Crystal	Symmetry	System	Method	Remark	Result	experimental value
Cu4In2Sn	R-3m	on the lattice of Au4In2Sn	DFT-PBEsol	-	computed bandgap 0.00 eV	-
trigonal MgCu7S5Se3	P3m1	+1.5% biaxial strain parallel to (0001)	SOGGA	-	computed bandgap 0.00 eV	-
orthorhombic RbMg3CdP3	Pmm2	-	hybrid DFT (HSE06)	doubtful	reciprocal of the direction-averaged inverse hole effective mass 0.852 m_0	-
trigonal Ga3Al3P4N2	P3m1	-2.4% biaxial strain parallel to (11-20)	DFT (r2SCAN)	-	total energy per atom referenced to zero strain 14.81 meV/atom; average in-plane stress (σ_xx + σ_yy)/2 (tensile > 0) -6.003 GPa	-
cubic Cs2LiNF6	Fm-3m	under 6 GPa	hybrid DFT (HSE06)	-	m_e* 1.66 m_0	-
trigonal GaB2NP2	P3m1	-	HISS	-	C13 58.26 GPa; C33 456.3 GPa; C44 128.1 GPa; Voigt-Reuss-Hill Poisson ratio ν_VRH 0.175; hardness (Vickers, empirical estimate) 23.25 GPa; polycrystalline longitudinal sound velocity 9.876 km s⁻¹	-
monoclinic Sn4PbMgSe6	C2/m	-	DFT (r2SCAN)	-	median photon energy of the optical transitions 2.486 eV	-
Sc4AlC2Pb	P-6m2	-	PET-OMAD-S (machine-learned potential)	-	E_f -0.55 eV per atom	-
trigonal Pb4Sn2S3Te3	P3m1	-	PET-OMAD-S (machine-learned potential)	-	mean atomic volume 28.7 Å³/atom	-
rhombohedral Zr2AuGa3	R-3m	-	PET-OMat-S (machine-learned potential)	-	C44 61.29 GPa; Voigt-Reuss-Hill Poisson ratio ν_VRH 0.268; polycrystalline longitudinal sound velocity 4.722 km s⁻¹; transverse elastic wave velocity in the polycrystal 2.660 km s⁻¹; Debye temperature Θ_D from the average sound velocity 337.2 K	-
tetragonal CdCu4O5	I4/mmm	-	hybrid DFT (HSE06)	-	computed bandgap 0.00 eV	-
orthorhombic Ta4VPd	Amm2	under uniaxial strain of +2% in the [100] direction	DFT (r2SCAN)	-	average DOS within approximately ±0.2 eV of the Fermi level 0.883 states/eV per atom; total energy per atom referenced to zero strain 3.163 meV/atom; σ_uniaxial (tensile > 0) 2.986 GPa	-
Yb2CN2Cl2	C2/m	-	DD-r2SCANH	4f levels left out	computed bandgap 7.40 eV	-
monoclinic GdIn4	P21/m	-	MACE-MPA-0 (machine-learned potential)	-	mean atomic volume 25.9 Å³/atom	-
MoW6Al	R-3m	-	DFT-PBEsol	-	mean atomic volume 15.5 Å³/atom	-
tetragonal RuCoIr6	P4/mmm	-	PET-OMat-S (machine-learned potential)	-	E_f -0.01 eV per atom	-
trigonal Y3Zn2Ga	P-3m1	+1.6% biaxial strain parallel to (0001)	HSEsol	-	average DOS within approximately ±0.2 eV of the Fermi level 0.610 states/eV per atom; total energy per atom referenced to zero strain 5.971 meV/atom; average in-plane stress (σ_xx + σ_yy)/2 (tensile > 0) 2.536 GPa	-
orthorhombic TiSiGe	Fdd2	under uniaxial strain of +2% in the [100] direction	DFT (r2SCAN)	-	computed bandgap 0.00 eV	-
monoclinic CsCrSb2S7	C2	spiral magnetic structure, 120° turn angle	hybrid DFT (HSE06)	doubtful: the step to a band edge, which was taken from another method's bands, may not hold here	computed bandgap 2.21 eV	-
orthorhombic Ag10Au2AlIn3	Pmmm	-	DFT (r2SCAN)	doubtful	average DOS within approximately ±0.4 eV of the Fermi level 0.334 states/eV per atom	-
Ti3NO2	P-3m1	-	hybrid DFT (HSE06)	-	mean atomic volume 9.5 Å³/atom	-
β-brass (CuZn)	-	+1.5% biaxial strain parallel to (111)	DFT (r2SCAN)	-	mean atomic volume 12.8 Å³/atom	unstrained CuZn (Pm-3m): volume 12.77 Å³/atom (diffraction)
monoclinic MnCo2Bi3S6	C2/m	-	AM05	-	average DOS within approximately ±0.4 eV of the Fermi level 0.540 states/eV per atom; spin polarisation in the vicinity of the Fermi level -39.90 %; max. atomic spin moment m_s 2.215 μ_B	-
hexagonal Hf4InC2Sb	P-6m2	-	DFT (LDA)	-	E_f -0.82 eV per atom	-